DFT results

Calculations on Y4Pt2N in Fd-3m with r²SCAN yield a crystallographic density Dx of 8.76 g/cm³, a decomposition energy (negative if stable) of 70 meV per atom, a cohesive energy of the solid of 5.97 eV per atom and a DOS at the Fermi level of 0.20 per eV per atom. Calculations on CaAl2Te4 in I422, #97 with HSE yield a calculated band gap Eg of 2.06 eV. Calculations on Ca9In2O12 in P-1, #2 with HSE yield a calculated band gap Eg of 4.74 eV. Calculations on CsIr2P2 in I4/mmm, #139 with r2SCAN+rVV10 yield a V/N of 22.0 Å3/atom. Calculations on Cs6As2Se7 in P-1, #2 with HSE06+D3 yield a V/N of 37.0 Å3/atom. With r2SCANh, we obtain for In12Ga11Si2P23 in Cm, #8 a V/N of 22.8 Å3/atom. Calculations on Ta3Sb in Pm-3n, #223 with r²SCAN yield a magnetization M of 0.00 μB per atom. Calculations on Cu2SiSe3 in Cc with r²SCAN yield a rigidity modulus of 32 GPa and an elastic modulus of 83 GPa. When Li2SrGeS4 (I-42m) is measured, the band gap is 3.75 eV (powder, optical absorption edge). Calculations on Li2SrGeS4 in I-42m, #121 with HSE yield a calculated band gap Eg of 3.24 eV. With r2SCAN+rVV10, we obtain for Sc4PbBi3 in Pm-3m, #221 an E_form of -0.73 eV per atom. Experiment gives Bi2Al4O9 (Pbam) a density of 6220 kg/m³, or 6.22 g/cm³. Calculations on mullite-type Bi2Al4O9 with HSE yield a calculated smallest direct gap of 4.19 eV, a crystallographic density Dx of 6.21 g/cm³ and a decomposition energy (negative if stable) of -27 meV per atom. With r²SCAN, we obtain for Mg2VN3 in P-1, #2 a magnetization M of 0.00 μB per atom. Calculations on KSr3Ir8 in R32, #155 with r²SCAN yield a bulk modulus of 102 GPa. With r²SCAN, we obtain for La2Co in I4/mcm, #140 (ISPIN = 1) a V/N of 26.2 Å3/atom. Calculations on Lu2ZnSe4 in P63mc, #186 with r²SCAN yield an E_form of -1.71 eV per atom. Calculations on 1T'-TaTe2 in C2/m with r2SCAN+D4 yield a bulk modulus of 37 GPa.